First-principles data

We ran r2SCAN meta-GGA on KNa2VO3 (Pnma) and found that its calculated Eg sampled on the k-grid (possibly larger than the full-zone gap, set to 0 when less than 0.1 eV) is 0.46 eV.
We ran MACE-MPA-0 (machine-learned potential) on FeNiSi2O6 (R-3) (-1% biaxial strain in the (0001) plane) and found that its mean atomic volume is 11.0 Å3/atom.
When MgZnSe2 (R3m) is calculated with DFT (PBEsol), the crystal density is 4.243 g/cm^3, the mean nearest-neighbor separation is 2.473 Å, the a is 4.083 Å, the c-axis lattice parameter is 20.14 Å and the average distance from the Se site to its 4 nearest neighbors is 2.507 Å.
We ran DFT (PBE) on Tl3AsSe2S (Cm) (under uniaxial strain of -1.6% in the [001] direction) and found that its mean atomic volume is 30.9 Å3/atom.
When MoSSe (P-6m2) (under uniaxial strain of -0.8% in the [1-100] direction) is calculated with DFT-LDA, the lowest zone-center optical phonon frequency (negative if imaginary) is 32.37 cm-1.
We ran DFT (PBE) on a 2D sheet of niobium(IV) selenide (NbSe2) and found that its mean nearest-neighbor separation is 2.616 Å, its thickness excluding van der Waals radii is 3.357 Å, its a is 3.474 Å and its average distance from the Nb site to its 6 nearest neighbors is 2.616 Å.
We ran DFT (PBEsol) on SnSrTi2O6 (P4mm) (remark: without LO-TO splitting) and found that its highest optical phonon frequency at Γ is 798 cm-1.
When AlAg (R-3m) is calculated with DFT (PBE), the mean atomic volume is 16.9 Å3/atom.
We ran DFT (PBEsol) on niobium monophosphide (NbP) (I41md) and found that its a is 3.319 Å, its c-axis lattice parameter is 11.29 Å, its crystal density is 6.620 g/cm^3, its mean nearest-neighbor separation is 2.518 Å, its d_min(Nb–first shell) is 2.518 Å and its longest Nb–X distance (X = first-shell neighbor) is 2.523 Å. In experiments on it, a = 3.335, c = 11.379 Å (non-centrosymmetric tetragonal, 300 K, powder XRD) and the density is 6.54 g/cm³ (tetragonal, theoretical density).
When ZrHf2O6 (P-3m1) is calculated with HSE06@PBE, the calculated minimum vertical band gap is 5.613 eV.
When Cu6PtRh (P-6m2) ((10-10) in-plane biaxial strain of +2%) is calculated with DFT (PBEsol), the near-Fermi-level density of states (DOS, window half-width ≈ 0.2 eV) is 0.576 states/eV per atom.
We ran PBE+D4 on Bi7AsSe4 (P3m1) (+3% shear strain between [1-100] and [0001]) and found that its near-Fermi-level density of states (DOS, window half-width ≈ 0.4 eV) is 0.376 states/eV per atom.
We ran PET-MAD-S 1.6 (machine-learned potential) on ordered CdS0.25Se0.5Te0.25 (Pm) ((001) plane strained biaxially by +2%, remaining dimensions unchanged) and found that its strain energy is 7.332 meV atom⁻¹ and its mean in-plane stress σ∥ (positive = tensile) is 1.916 GPa.
When ordered Sn0.5Ge1.5SiN4 (Pm) is calculated with DFT (PBEsol), the mean atomic volume is 12.3 Å3/atom.
We ran PET-OMat-S+D3(BJ) (machine-learned potential) on TiPbI6 (R3) (remark: without LO-TO splitting) and found that its highest optical phonon frequency at Γ is 184 cm-1.
When ordered Cd0.25Zn0.25Hg0.5Te (P-42m) (under uniaxial strain of +3% in the [001] direction) is calculated with DFT (PBEsol), the average lateral strain is -1.208 %.
We ran DFT (PBEsol) on L10 NiCo and found that its near-Fermi-level density of states (DOS, window half-width ≈ 0.2 eV) is 1.087 states/eV per atom, its average band velocity magnitude at EF is 3.413 10⁵ m/s, its spin polarisation in the vicinity of the Fermi level is -73.92 % and its largest local magnetic moment (spin contribution) is 1.765 μB. In the lab, NiCo (Fm-3m) shows an ordered moment of 1.8 μB (for Co, neutron diffraction).
We ran PBE+D3(BJ) on WMo2ReS8 (P3m1) (+1.2% biaxial strain in the (0001) plane) and found that its net magnetic moment μ is 0.04 Bohr magnetons per atom.
When a 2D sheet of SnZrS2Se2 (εxx = +2%, other strain components zero, x ∥ shortest lattice vector) is calculated with DFT (PBEsol) (remark: doubtful), the workfunction is 6.18 eV.
We ran WC on L12 Fe3Ni (Pm-3m) and found that its near-Fermi-level density of states (DOS, window half-width ≈ 0.2 eV) is 1.428 states/eV per atom, its average band velocity magnitude at EF is 2.568 10⁵ m/s, its spin polarisation in the vicinity of the Fermi level is 22.09 % and its largest local magnetic moment (spin contribution) is 1.769 μB.
When α-quartz SiO2 (P3221) (-4.5% biaxial strain in the (0001) plane) is calculated with DFT (PBEsol), the mean atomic volume is 11.9 Å3/atom. As measured, unstrained SiO2 (P3221) has a volume of 12.56 Å³/atom (diffraction).
We ran PET-MAD-S 1.6 (machine-learned potential) on 6H-ZnS (P63mc) (started as P63mc (form 2)) and found that its enthalpy of formation is -1.02 eV/atom. When ZnS (phase not stated) is measured, the formation enthalpy is -202.9 kJ/mol, or -1.051 eV/atom (298 K).
We ran DFT (PBEsol) on SnSi2O6 (C2) and found that its a is 9.202 Å, its cell length b is 4.869 Å, its c-axis lattice parameter is 5.686 Å, its crystal density is 3.532 g/cm^3, its mean nearest-neighbor separation is 1.662 Å and its conventional unit-cell parameter β is 90.72 °.
When OsSbSe (P21/c) ((001) in-plane biaxial strain of +0.8%) is calculated with DFT (PBEsol), the a is 6.420 Å, the cell length b is 6.345 Å, the c-axis lattice parameter is 6.397 Å, the crystal density is 10.85 g/cm^3, the mean nearest-neighbor separation is 2.514 Å and the d_min(Se–first shell) is 2.451 Å. Experimentally, unstrained OsSbSe (arsenopyrite type, P21/c) has a density of 10.89 g/cm³ (298 K, X-ray density).